DFT results

Mo2Si2Te7 (C2) was studied in r2SCAN+rVV10, where its formation energy equals -0.19 eV per atom.
Within r2SCAN+rVV10, a (010)-oriented Bi17 Gd1 S1 Se18 Te17 surface (Cm, No. 8) is found to have a surface energy of 0.44 J/m².
Within r²SCAN, Al18 Ge1 Mg1 Mo9 Zn7 (P1, No. 1) is found to have an energy above competing phases of 33 meV/atom and a states at Fermi level of 0.16 per eV per atom.
The (100) surface of LiTaTeO6 (P42nm) was studied in r²SCAN, where its surface energy equals 1.16 J/m².
Within r2SCAN+rVV10, C1 La1 O7 Re1 (P2_1/c, No. 14) is found to have a magnetic moment of 0.00 μB per atom.
Within r²SCAN, the rhodium sulfide Rh3S8 (R-3, No. 148) is found to have a density of 5.11 g/cm³, an energy above competing phases of -27 meV/atom, a cohesive energy of 4.12 eV/atom and a states at Fermi level of 0.41 per eV per atom.
Within r²SCAN, the copper titanium nitride CuTi12N10 (P2/m, No. 10) is found to have a formation energy of -1.64 eV per atom.
Cd2Ir2O7 pyrochlore was studied in r²SCAN, where its density equals 9.24 g/cm³, its energy above competing phases equals -68 meV/atom, its cohesive energy equals 4.34 eV/atom and its states at Fermi level equals 0.45 per eV per atom.
Within r²SCAN, the strontium magnesium beryllium arsenide Sr7MgBe13As14 (P3, No. 143) is found to have a magnetic moment of 0.00 μB per atom.
BaSF (Cmce) was studied in r²SCAN, where its volume equals 23.8 Å³ per atom. In the lab, BaSF (C2/m) shows a volume of 22.68 Å³/atom (293 K, diffraction).
The (111) surface of Ir-Ga compound Ir15Ga16 (Fm-3m, No. 225) was studied in r²SCAN, where its surface energy equals 1.58 J/m².
Within r²SCAN, Be2B2O5 (Pbcn) is found to have a magnetic moment of 0.00 μB per atom.
Within r²SCAN, LaNi4Sn2 (I4/mcm) is found to have a magnetic moment of 0.00 μB per atom.
Within r²SCAN, the Ni-Cu-Al compound Ni2CuAl (P4/mmm, No. 123) is found to have a bulk modulus of 189 GPa.
Within r²SCAN, Ge1 Sb1 Ti1 (Pnma, No. 62) is found to have a density of 7.06 g/cm³, an energy above competing phases of 43 meV/atom, a cohesive energy of 4.10 eV/atom and a states at Fermi level of 0.52 per eV per atom.
the zinc vanadium oxide ZnV3O8 (C2/m, No. 12) was studied in r2SCAN+U (remark: the magnetic order is undecided), where its largest atomic moment equals 0.70 μB, its magnetisation equals 0.08 T and its lead of parallel spins over the best other order equals 0.0 meV per magnetic atom.
K1 O7 P2 Rh1 (P2_1/c, No. 14) was studied in r2SCAN+rVV10, where its magnetic moment equals 0.00 μB per atom.
Ge1 Hg1 Na2 O4 (C2/c, No. 15) was studied in r²SCAN, where its density equals 5.45 g/cm³, its energy above competing phases equals 95 meV/atom and its cohesive energy equals 3.70 eV/atom.
The (211) surface of Mn-Pd-Hg compound MnPdHg (I4mm, No. 107) was studied in r²SCAN, where its surface energy equals 1.19 J/m².
the Mo-Re-Al compound MoRe7Al4 (P4mm, No. 99) was studied in r²SCAN, where its mean energy of a set of vacancies equals 1.36 eV.
Within r²SCAN, the Nd-Co-Al compound Nd2Co2Al (P4/mbm, No. 127) is found to have a bulk modulus of 59 GPa.
gallium phosphate (Pbca, No. 61) was studied in HSE, where its formation energy equals -2.25 eV per atom. Experiment gives GaPO4 (trigonal, P3121) a formation enthalpy of -1413 kJ/mol.
Within r²SCAN, LaZr2N3 (P63/mmc) is found to have an elongation of the equilibrium shape of 1, a flatness of the equilibrium shape of 1, a mean surface energy of the equilibrium shape of 1.61 J/m², a formation energy of a 5 nm particle of -1.631 eV per atom and a sphericity of the equilibrium shape of 0.92.
the actinium molybdenum oxide Ac6MoO12 (R-3, No. 148) was studied in r²SCAN, where its volume equals 17.6 Å³ per atom.